cubic perovskite barium zirconate (-2% uniaxial strain along [001]) was studied in optB88-vdW, where its volume equals 15.0 Å³/atom. In experiments on unstrained BaZrO3 (Pm-3m), the volume is 14.73 Å³/atom (diffraction).
SbS2 (C2/m) was studied in r2SCAN+D3(BJ), where its lattice constant a equals 13.68 Å, its lattice constant b equals 3.923 Å, its lattice constant c equals 5.497 Å, its density equals 4.434 g/cm³, its mean distance to the nearest neighbour equals 2.320 Å and its β of the conventional cell equals 109.3 °.
Within DFT (r2SCAN), In2B2PSbAs2 (Pm) (remark: doubtful: the k-mesh, or the interpolation on it, may be too coarse) is found to have a mean distance to the nearest neighbour of 2.232 Å, a lattice constant a of 6.049 Å, a lattice constant b of 3.934 Å, a lattice constant c of 6.998 Å and a mean distance from the B site to its 4 nearest neighbours of 2.178 Å.
Hf2ZrTiO8 (Cmmm) was studied in N12, where its volume equals 11.8 Å³/atom.
Al2Ga2PAsSb2 (Amm2) was studied in DFT (r2SCAN), where its mean electron effective mass equals 0.15 m_e.
Ca3ZnAg2 (P4/mmm) was studied in BLYP, where its density of states within about 0.2 eV of the Fermi level equals 0.823 states/eV per atom.
Within MEAM (force field), Mn2Fe (C2/c) is found to have a bulk modulus of 143 GPa.
NiCu3 (Pmmm) was studied in DFT (r2SCAN), where its phonon-limited resistivity at 300 K equals 2.8 μΩ cm. As measured, Cu0.75Ni0.25 (alloy, Fm-3m) has a resistivity of 30.6 μΩ cm (polycrystal, 293 K, annealed, nominal composition).
Zn5S3Se2 (Cm) was studied in vdW-DF2, where its volume equals 23.1 Å³/atom.
Au2SiSe3 (Cmc21) (on the lattice of Au2SiS3) was studied in DD-RSH-CAM, where its calculated band gap equals 2.14 eV.
Within hybrid DFT (HSE06), ScGa2N3 (Imm2) (on the lattice of ScIn2N3) is found to have a calculated band gap of 2.39 eV.
Within SCAN, WMoSiGe3 (Amm2) is found to have a density of states within about 0.2 eV of the Fermi level of 0.113 states/eV per atom.
InGaAl4N3P3 (Cm) was studied in PBE0, where its calculated band gap equals 1.75 eV.
Within hybrid DFT (HSE06), Hf5Pd3 (P4/mmm) is found to have a lowest optical phonon at the zone centre (negative if imaginary) of 39.73 cm⁻¹.
Hf3ZrV2N6 (P-6m2) was studied in DFT (LDA) (remark: doubtful: it includes the strain energy of another functional's geometry), where its formation energy equals -2.01 eV/atom.
silicon disulfide (SiS2) (Pna21) was studied in PBEsol+D3(BJ), where its calculated smallest direct gap equals 3.154 eV.
Cs3AuBr2 (I4/mmm) was studied in PBEsol+D3, where its lowest optical phonon at the zone centre (negative if imaginary) equals 16.93 cm⁻¹.
Mg6SSe2Te3 (Pm) was studied in DFT-PBEsol, where its static dielectric constant equals 7.8.
Within hybrid DFT (HSE06), TiTaInC (P63mc) is found to have a lowest optical phonon at the zone centre (negative if imaginary) of 62.02 cm⁻¹.
Within DFT-PBEsol, Ca4Zn2SbAsBi2 (Cm) is found to have a lowest optical phonon at the zone centre (negative if imaginary) of 44.94 cm⁻¹.
Bi3SbSi2O10 (P1) was studied in hybrid DFT (HSE06), where its calculated band gap equals 3.78 eV.
KNa2Au3P2 (R-3m) was studied in rev-vdW-DF2, where its calculated band gap equals 0.24 eV.
IrPdCuGa (F-43m) was studied in AM05, where its calculated band gap equals 0.00 eV.
Within hybrid DFT (HSE06), Ti3Mo3Ge2Si (P-62m) (+2% uniaxial strain along [0001], other dimensions held) (remark: without LO-TO splitting) is found to have a highest zone-center phonon frequency of 439 cm-1.